GeO4Sn (I-4m2, no. 119), external pressure of 15 GPa by DFT (PBEsol) => calculated Eg (direct) 2.698 eV
CaPdSn (P4/nmm, no. 129), keeping the CaNiSn lattice by DFT (r2SCAN) => average nearest-neighbour interatomic distance 2.814 angstrom, ⟨d⟩ from the Pd site to its 4 NNs 2.677 angstrom
KLuO2 (P63/mmc), +4.5% shear strain between [1-100] and [11-20] by DFT (PBEsol) => lowest zone-center optical phonon frequency (negative if imaginary) 40.66 1/cm
Ag2MgSe4Si (I-42m, no. 121), uniaxial [001] strain of +3%, laterally clamped by hybrid DFT (HSE06) => lowest zone-center optical phonon frequency (negative if imaginary) 44.19 1/cm
HfNbRuZn (I4/mmm, no. 139) by optB88-vdW (remark: doubtful: it relaxed to a cell whose proportions differ from the given one's by over 8%) => density of states within about 0.4 eV of the Fermi energy 0.886 states/eV per atom
AsGe2PRu4Sr2 (Amm2, no. 38) by hybrid DFT (HSE06) => atomic volume 18.6 Å³ per atom
AlGa5P2Sb4 (P3m1, no. 156) by vdW-DF2 (remark: doubtful: it includes the strain energy of another functional's geometry) => E_f -0.14 eV/atom
AuInSn (P42/mmc, no. 131) by PET-OMAD-S (machine-learned potential) => Debye temperature from elastic constants 103.6 K
AuCFeMn (P2/m, no. 10) by DFT-LDA => total magnetic moment per atom 1.05 μB per atom
CuKO (I4/mmm, no. 139), biaxially strained by +3% in the (001) plane by DFT (PBEsol) (remark: without LO-TO splitting) => highest phonon wavenumber at q = 0 (without LO–TO splitting) 583 1/cm
layered LiMoO2 (R-3m) by DFT (r2SCAN) (remark: without LO-TO splitting) => highest phonon wavenumber at q = 0 (without LO–TO splitting) 660 1/cm
CaCuP (P63/mmc, no. 194) by DFT (PBEsol) => atomic volume 17.8 Å³ per atom
IrNiSi2 (Pmc21, no. 26) by r²SCAN-L => calculated electronic band gap 0.00 eV
S2ScTl (P63/mmc, no. 194) by TM => atomic volume 22.7 Å³ per atom
NTi2Zn (Cmcm, no. 63) by DFT (PBEsol) => density of states within about 0.4 eV of the Fermi energy 0.544 states/eV per atom
CsCl-type IrY by hybrid DFT (HSE06) => atomic volume 19.8 Å³ per atom; vs experiment: volume = 19.65 Å³/atom (diffraction)
CdPb4Te5 (Immm, no. 71) by DFT (PBEsol) => E_f -0.34 eV/atom
Co2PdSn4 (R-3m, no. 166) by MACE-MPA-0 (machine-learned potential) (remark: without LO-TO splitting) => highest phonon wavenumber at q = 0 (without LO–TO splitting) 200 1/cm
Ta3Mo5 (P4mm) by AM05 (remark: doubtful: it includes the strain energy of another functional's geometry) => E_f -0.12 eV/atom
Br2Mg (R-3m, no. 166), keeping the MgCl2 lattice by HSE06+D3(BJ) => calculated electronic band gap 5.95 eV; vs experiment: unstrained Br2Mg (P-3m1): band gap = 8.2 eV
TaNb2CN2 (Amm2) by DFT (PBEsol) => E_f -1.00 eV/atom
MgInGa4S8 (F-43m), -3% uniaxial strain along [111] by DFT (PBEsol) => atomic volume 19.6 Å³ per atom
AlGeW6 (Pm-3, no. 200) by MACE-MPA-0 (machine-learned potential) => Voigt–Reuss–Hill shear modulus 118.2 GPa, VRH Young's modulus 315.7 GPa, second-order elastic constant C11 545.9 GPa, second-order elastic constant C12 208.2 GPa, second-order elastic constant C44 92.77 GPa, Poisson's ratio (Voigt–Reuss–Hill average) 0.336
AgCaCuSi2 (I-4m2, no. 119), external pressure of 1.5 GPa by DFT (PBEsol) => density of states within about 0.2 eV of the Fermi energy 0.279 states/eV per atom
HgMg3Mn2S6 (P3m1, no. 156) by r²SCAN+rVV10 (remark: not the ground state) => reciprocal of the direction-averaged inverse hole effective mass 0.648 m_0, largest local magnetic moment (spin contribution) 4.422 Bohr magnetons
Eu2FeH6 (Fm-3m, no. 225), biaxially strained by +1% in the (001) plane by N12 => largest local magnetic moment (spin contribution) 6.663 Bohr magnetons, energy relative to the unstrained structure 0.844 meV/atom, mean in-plane normal stress in the tension-positive convention 1.348 GPa
CuGaNi2 (P4/mmm, no. 123) by HSEsol => lowest zone-center optical phonon frequency (negative if imaginary) 154.4 1/cm
KLi6AsO6 (R-3m) by AM05 => E_f -1.83 eV/atom
As6GaInY4 (Cm, no. 8) by DFT (r2SCAN) => atomic volume 28.6 Å³ per atom
ZrGeO4 (I41/a), +1.5% biaxial strain in the (001) plane, other dimensions held by DFT (r2SCAN) => calculated Eg (direct) 4.461 eV
Hg5Te6Zn (I222, no. 23) by PET-OMat-S (machine-learned potential) => E_f -0.12 eV/atom
P2SbSeY4 (P2/m, no. 10) by DFT (PBEsol) => atomic volume 23.9 Å³ per atom